## Sb2Se3 [Pnma], -0.75% biaxial strain in the (100) plane
PBE+D3(BJ) results
unit-cell parameter a: 11.76 Å
cell parameter along the b axis: 3.959 Å
length of lattice vector c: 11.23 Å
D_calc: 6.103 g cm⁻³
mean nearest-neighbour (NN) spacing: 2.693 Å
shortest bond length from Se to its first coordination sphere: 2.646 Å
expt.: Sb2Se3 (orthorhombic, Pnma): a = 11.741, b = 3.962, c = 11.585 Å (40 K, Pnma setting, powder XRD, on the paper's own axes); unstrained Sb2Se3 (orthorhombic, Pnma): density = 5.81 g/cm³

## CoSc₄P [P4/mcc]
PBE results
unit-cell parameter a: 6.371 Å
length of lattice vector c: 5.614 Å

## Al₂SeS [R3m], under 6 GPa
PBE+D3(BJ) results
unit-cell parameter a: 3.536 Å
length of lattice vector c: 22.48 Å
D_calc: 3.377 g cm⁻³
mean nearest-neighbour (NN) spacing: 2.340 Å
mean Al-site bond distance (CN = 4): 2.383 Å

## Ag₄Sc [I4/m], under 6 GPa
PBEsol results
unit-cell parameter a: 6.420 Å
length of lattice vector c: 3.975 Å
D_calc: 9.659 g cm⁻³
mean nearest-neighbour (NN) spacing: 2.837 Å
shortest bond length from Sc to its first coordination sphere: 2.844 Å
largest Sc–ligand distance in the first coordination shell: 2.871 Å
expt.: Ag4Sc (I4/m) at ambient pressure: a = 6.574, c = 4.069 Å (diffraction)

## Pd₂Rh [C2/m], uniaxial strain ε = -1.5% along [100]
PBE results
unit-cell parameter a: 14.07 Å
cell parameter along the b axis: 2.795 Å
length of lattice vector c: 4.765 Å
D_calc: 11.81 g cm⁻³
mean nearest-neighbour (NN) spacing: 2.704 Å
shortest bond length from Rh to its first coordination sphere: 2.664 Å

## VTiNa₆O₇ [Pc]
PBE+U results
unit-cell parameter a: 6.015 Å
cell parameter along the b axis: 8.570 Å
length of lattice vector c: 10.48 Å
conventional unit cell angle β: 122.2 degrees

## Pt₂MoSi₃ [Pmc2₁], uniaxial strain ε = +2% along [100]
r2SCAN results
unit-cell parameter a: 3.562 Å
cell parameter along the b axis: 9.140 Å
length of lattice vector c: 5.474 Å
D_calc: 10.63 g cm⁻³
mean nearest-neighbour (NN) spacing: 2.441 Å
shortest bond length from Si to its first coordination sphere: 2.388 Å
expt.: Pt2MoSi3 (Pmc21): a = 3.484, b = 9.151, c = 5.482 Å (293 K, diffraction, on the paper's own axes)

## GeSi7C8 [R3m], +1.6% biaxial strain in the (0001) plane
r2SCAN results
unit-cell parameter a: 3.147 Å
length of lattice vector c: 60.65 Å
D_calc: 3.499 g cm⁻³
mean nearest-neighbour (NN) spacing: 1.895 Å
shortest bond length from Si to its first coordination sphere: 1.885 Å
largest Si–ligand distance in the first coordination shell: 1.920 Å

## ScIn4GaN6 [C2/m], -2.4% biaxial strain in the (001) plane
PBEsol results
unit-cell parameter a: 16.31 Å
cell parameter along the b axis: 3.144 Å
length of lattice vector c: 5.695 Å
D_calc: 7.876 g cm⁻³
mean nearest-neighbour (NN) spacing: 2.196 Å
shortest bond length from In to its first coordination sphere: 2.236 Å

## Nb₅Ti₅Ge₆ [Amm2]
PBEsol results
unit-cell parameter a: 5.262 Å
cell parameter along the b axis: 13.12 Å
length of lattice vector c: 7.612 Å
D_calc: 7.205 g cm⁻³
mean nearest-neighbour (NN) spacing: 2.580 Å
shortest bond length from Ge to its first coordination sphere: 2.552 Å

## GaInCu₂O₄ [Pmma], uniaxial strain ε = +3% along [001]
PBE results
unit-cell parameter a: 11.56 Å
cell parameter along the b axis: 3.157 Å
length of lattice vector c: 5.722 Å
D_calc: 5.973 g cm⁻³
mean nearest-neighbour (NN) spacing: 1.925 Å
shortest bond length from Cu to its first coordination sphere: 1.860 Å

## B₄N₃P [P-6m2]
PBE+D3(BJ) results
unit-cell parameter a: 2.722 Å
length of lattice vector c: 13.33 Å
D_calc: 2.256 g cm⁻³
mean nearest-neighbour (NN) spacing: 1.571 Å

## Gd2Rh2CdSn3 [Cmcm]
PBE+U results
unit-cell parameter a: 4.424 Å
cell parameter along the b axis: 16.76 Å
length of lattice vector c: 9.970 Å

## L11 PtPd
LDA results
unit-cell parameter a: 2.733 Å
length of lattice vector c: 13.44 Å
D_calc: 17.28 g cm⁻³
mean nearest-neighbour (NN) spacing: 2.733 Å
shortest bond length from Pd to its first coordination sphere: 2.733 Å
largest Pd–ligand distance in the first coordination shell: 2.740 Å

## trigonal Te [P3221]
PBE results
unit-cell parameter a: 4.516 Å
length of lattice vector c: 5.954 Å
D_calc: 6.045 g cm⁻³
mean nearest-neighbour (NN) spacing: 2.891 Å
expt.: a = 4.45 Å (hex), density = 6.25 g/cm³ (hexagonal chains, 298 K)

## W₂Ta [Fmmm]
PBE results
unit-cell parameter a: 3.215 Å
cell parameter along the b axis: 4.581 Å
length of lattice vector c: 13.63 Å
D_calc: 18.15 g cm⁻³
mean nearest-neighbour (NN) spacing: 2.753 Å
shortest bond length from Ta to its first coordination sphere: 2.798 Å

## NbTaN₂ [P-6]
PBEsol results
unit-cell parameter a: 5.190 Å
length of lattice vector c: 5.785 Å
D_calc: 11.14 g cm⁻³
mean nearest-neighbour (NN) spacing: 2.073 Å
shortest bond length from Ta to its first coordination sphere: 2.031 Å
largest Ta–ligand distance in the first coordination shell: 2.150 Å

## PbAs₂S₄ [Pnma], under 6 GPa
PBE results
unit-cell parameter a: 8.684 Å
cell parameter along the b axis: 3.676 Å
length of lattice vector c: 17.73 Å
D_calc: 5.694 g cm⁻³
mean nearest-neighbour (NN) spacing: 2.445 Å
shortest bond length from As to its first coordination sphere: 2.289 Å
expt.: PbAs2S4 (Pnma): a = 7.89, b = 4.19, c = 19.62 Å (diffraction, on the paper's own axes); PbAs2S4 (sartorite, P21/c) at ambient pressure: density = 5.1 g/cm³ (single crystal)

## ScGe (scandium monogermanide) [Cmcm]
PBEsol results
unit-cell parameter a: 3.970 Å
cell parameter along the b axis: 10.01 Å
length of lattice vector c: 3.742 Å
D_calc: 5.253 g cm⁻³
mean nearest-neighbour (NN) spacing: 2.667 Å
shortest bond length from Sc to its first coordination sphere: 2.737 Å
expt.: a = 4.007, b = 10.06, c = 3.762 Å (powder, diffraction, on the paper's own axes)

## MnS (manganese sulfide) [R-3m], -1.6% biaxial strain parallel to (0001)
PBEsol results
unit-cell parameter a: 3.515 Å
length of lattice vector c: 8.782 Å
D_calc: 4.612 g cm⁻³
mean nearest-neighbour (NN) spacing: 2.502 Å
shortest bond length from Mn to its first coordination sphere: 2.502 Å
largest Mn–ligand distance in the first coordination shell: 2.502 Å
expt.: unstrained MnS (α, Fm-3m): density = 3.99 g/cm³ (pycnometry)

## 3R-molybdenum disulfide, +2.25% biaxial strain parallel to (0001)
PBE+D3(BJ) results
unit-cell parameter a: 3.223 Å
length of lattice vector c: 17.75 Å
D_calc: 4.995 g cm⁻³
mean nearest-neighbour (NN) spacing: 2.415 Å
shortest bond length from S to its first coordination sphere: 2.415 Å
largest S–ligand distance in the first coordination shell: 2.416 Å
expt.: unstrained MoS2 (3R, R3m): a = 3.17, c = 18.38 Å, density = 5.0098 g/cm³ (single crystal)

## α-quartz silica, under 4.5 GPa
LDA results
unit-cell parameter a: 4.697 Å
length of lattice vector c: 5.259 Å
D_calc: 2.979 g cm⁻³
mean nearest-neighbour (NN) spacing: 1.609 Å
shortest bond length from O to its first coordination sphere: 1.609 Å
largest O–ligand distance in the first coordination shell: 1.617 Å
expt.: SiO2 (alpha quartz, P3121) at ambient pressure: a = 4.913, c = 5.405 Å (298 K, X-ray powder diffraction); SiO2 (β-quartz (low-temperature form, trigonal), P3121) at ambient pressure: density = 2.65 g/cm³ (293 K)

## AlGa₂ScS₆ [Cm], under 3 GPa
PBE results
unit-cell parameter a: 12.34 Å
cell parameter along the b axis: 3.618 Å
length of lattice vector c: 9.743 Å
D_calc: 3.321 g cm⁻³
mean nearest-neighbour (NN) spacing: 2.287 Å
average distance from the S site to its first coordination shell: 2.433 Å

## GaSb (gallium antimonide) [P4/mmm], under 3 GPa
PBEsol results
unit-cell parameter a: 3.194 Å
length of lattice vector c: 4.306 Å
D_calc: 7.240 g cm⁻³
mean nearest-neighbour (NN) spacing: 3.120 Å
shortest bond length from Ga to its first coordination sphere: 3.120 Å
largest Ga–ligand distance in the first coordination shell: 3.194 Å
expt.: GaSb (zincblende, F-43m) at ambient pressure: density = 5.613 g/cm³